InGa3P4 (space group R3m), -3% biaxial strain in the (0001) plane by MS2 -> hole mass (harmonic mean over directions) 0.309 m_e
VNbN2 (space group Pmm2) by DFT (PBEsol) -> density of states within about 0.2 eV of the Fermi level 0.136 states/eV per atom
VCo2PdSi2 (space group P2_1/m, no. 11) by DFT (PBEsol) -> formation energy -0.61 eV per atom
ordered AlP0.5Sb0.5 (space group P3m1, no. 156), -2% uniaxial strain parallel to [11-20] by CHGNet 0.3.0 (machine-learned potential) -> lowest optical phonon at the zone centre (negative if imaginary) 63.59 cm⁻¹
CSi2O6 (space group C2, no. 5) by HSE06@PBE -> theoretical smallest direct gap 8.104 eV
ScInN2 (space group P4/mmm), +0.5% uniaxial strain along [110] by r²SCAN0 -> theoretical band gap 2.54 eV
ordered W0.5Mo0.5O3 (space group P4/mmm, no. 123), at a pressure of 2.5 GPa by DFT (PBEsol) -> change in volume -1.034 %
VS2, two-dimensional crystal by DFT (PBEsol) (remark: doubtful: a reported test of magnetic order or of stability may not show what is said of it) -> net magnetic moment 0.09 μB per atom
ZrTa3Si4 (space group Pm, no. 6), at a pressure of 2 GPa by DFT (r2SCAN) -> volume 15.5 Å³ per atom
Fe7Co (space group Cmmm, no. 65) by optB88-vdW -> density of states within about 0.2 eV of the Fermi level 0.910 states/eV per atom, spin polarisation near the Fermi level 19.25 %, largest spin moment on one atom 2.474 μB
cubic perovskite SrTiO3, at a pressure of 5 GPa by DFT (PBEsol) -> volume 11.5 Å³ per atom [measured: SrTiO3 (Pm-3m) at ambient pressure: volume 11.91 Å³/atom (diffraction)]
TaO2F (space group P4/mmm, no. 123) by DFT (PBE) -> lattice constant a 3.887 Å, lattice constant c 4.109 Å, density 6.203 g/cm³, mean distance to the nearest neighbour 1.971 Å